Calculated properties

Compound & Space group & observed & Theory & Remark & Theoretical band gap [eV] \\
\hline
cubic YbNaCs$_2$I$_6$ & No. 225 & - & HSE06 & - & 1.4 \\
cubic PuNaFr$_2$At$_6$ & No. 225 & - & r²SCAN+rVV10 & - & 0.5 \\
YOI & P4/nmm & - & HSE06 & - & 4.4 \\
orthorhombic Th$_2$NaP$_3$ & No. 71 & - & HSE06 & - & 0.8 \\
monoclinic SnLa$_3$Te$_2$ & No. 15 & - & HSE06 & - & 0.0 \\
tetragonal CaNaHCl$_2$ & No. 129 & - & HSE06 & - & 5.3 \\
orthorhombic InCuNa$_2$F$_7$ & No. 62 & - & r²SCAN+U & - & 2.9 \\
monoclinic PbOsP$_2$O$_8$ & No. 12 & - & HSE06 & - & 1.9 \\
Ca2AgWO6 & P21/c & - & HSE06 & - & 1.5 \\
NaFe(PO4)F & Pbcn & - & HSE06 & - & 3.8 \\
orthorhombic MnPrO$_3$ & - & band gap = 1.0 eV (perovskite, 30 K, pump-probe reflectance action spectrum) & HSE06 & 4f levels left out & 1.3 \\
orthorhombic Fe$_3$OF$_5$ & No. 65 & - & HSE06 & - & 1.6 \\
K2NpHfO6 & Fm-3m & - & HSE06 & - & 3.7 \\
monoclinic ordered Rb$_{0.5}$Na$_{0.5}$Li$_3$SiO$_4$ & No. 12 & - & HSE06 & - & 6.6 \\
tetragonal ZnFeTi & No. 107 & - & r2SCAN & - & 0.0 \\
Bi2Te3 & Fmm2 & Bi2Te3 (Sb2Te3 type): band gap = 0.13 eV (single crystal, 290 K, indirect, nearly intrinsic crystal, optical transmission) & HSE06 & - & 0.8 \\
monoclinic FeMnRbCl$_5$ & No. 15 & - & HSE06 & - & 3.6 \\
hexagonal Au$_3$Cr & No. 194 & - & r2SCAN & - & 0.0 \\
monoclinic Ir$_3$LaRa$_4$O$_{12}$ & No. 12 & - & HSE06 & - & 1.3 \\
rhombohedral MoAgCl$_6$ & No. 148 & - & HSE06 & - & 0.6 \\
CsAuPuSe3 & Cmcm & - & HSE06 & - & 0.6 \\
orthorhombic Nd(HSeO$_3$)(SeO$_3$)·2H$_2$O & No. 19 & - & HSE06 & 4f levels left out & 6.0 \\
orthorhombic AlInLa & No. 71 & - & r2SCAN & - & 0.0 \\
monoclinic YSbO$_4$ & No. 14 & - & HSE06 & - & 4.3 \\
Sc4PNS2 & P2/m & - & HSE06 & - & 0.0 \\
cubic PuRbFr$_2$Cl$_6$ & No. 225 & - & HSE06 & - & 3.8 \\
elpasolite-type FeLiK$_2$F$_6$ & - & - & HSE06 & - & 5.1 \\
orthorhombic Cs$_2$UO$_9$P$_2$ & No. 59 & - & r2SCAN & - & 2.5 \\
Ru2TiGe & Fm-3m & - & HSE06 & - & 0.7 \\
cubic NiK$_2$Cl$_6$ & No. 225 & - & HSE06 & - & 1.5 \\
NaBi5Nb4O18 & Cm & Na0.5Bi2.5Nb2O9 (alloy, Aurivillius, Cmc21): optical gap = 3.46 eV (ceramic, 298 K, Tauc-Lorentz gap, spectroscopic ellipsometry) & r2SCAN & - & 3.2 \\
monoclinic VFeCa$_2$O$_6$ & No. 14 & - & HSE06 & - & 2.5 \\